Crystal; Symmetry; System; Theory; Atomic volume [Å³/atom]; expt.
Mo3Al5; Cmmm; -; r²SCAN; 15; -
trigonal LaAl2Si2; P-3m1, #164; +3% biaxial strain in the (0001) plane; r²SCAN; 23; -
hexagonal Sc3IrGa2Al3; P-62m, #189; -; AM05; 17; -
trigonal HfW3Se7Te; P3m1, #156; -; rVV10; 23; -
orthorhombic Ag2GeTe2O; Cmc21, #36; -; r²SCAN+rVV10; 25; -
tetragonal Ag3Au2Zn; P4/mmm, #123; -; PET-OMAD-S (machine-learned potential); 16; -
hexagonal PtAuAg2; P-6m2, #187; -; r²SCAN; 17; -
tetragonal MgPdGa; I4mm, #107; -; MACE-MPA-0 (machine-learned potential); 16; -
VPd; Pmma; -; mBEEF; 14; -
tetragonal Sr2LaNi; P4mm, #99; -; PET-OMat-S (machine-learned potential); 35; -
chalcopyrite lithium gallium diselenide; -; -; HISS+SOC; 23; LiGaSe2 (Pna21): volume 22.98 Å³/atom (diffraction)
tetragonal NbPt4; I4/m, #87; -; vdW-DF2; 17; -
LiVCoAl; F-43m; -2.4% biaxial strain in the (001) plane; r²SCAN; 11; -
hexagonal Fr6Se2IBr; P-6m2, #187; -; AM05; 61; -
tetragonal Ba4AgZn; P4/mmm, #123; -; optPBE-vdW; 43; -
rhombohedral Pb5SSe4; R3m, #160; -; r²SCAN; 37; -
cubic NiCo; Pm-3m, #221; -; AM05; 10; -
NdTeF; Cmme; -; PBEsol+U; 22; -
LiYPdSi; F-43m; -; r²SCAN; 17; -
rhombohedral In2Al2As3Sb; R3m, #160; +2% uniaxial strain along [1-100]; SG4; 27; -
tetragonal SrCaTe2; P4/mmm, #123; -; PET-MAD-S 1.6+D3(BJ) (machine-learned potential); 34; -
cubic TiOs2Ge; Fm-3m, #225; -; r²SCAN; 14; -
trigonal Sc2HfIr2; P-3m1, #164; -; HSE; 20; -
orthorhombic Ag2S3; Fdd2, #43; -; r²SCAN; 24; -
monoclinic C3IN; P21/m, #11; at 1.5 GPa; r²SCAN+D3(BJ); 19; -
La2PdCu; P4/mmm; -; AM05; 23; -
Pd3FeZn2; P4/mmm; -; DFT-LDA; 13; -
tetragonal Au2AlGaS4; I-4, #82; -; WC; 21; -
orthorhombic TaNb2Mn; Immm, #71; -; HSE; 16; -
rhombohedral CsOsF6 (caesium hexafluoroosmate(V)); R-3m, #166; -; HSE; 20; -
monoclinic Bi2InS4Cl; C2/m, #12; -; GGA-PBEsol; 23; -
tetragonal NaCuHgSnSe4; I-4, #82; +2.4% biaxial strain in the (110) plane; optPBE-vdW; 30; -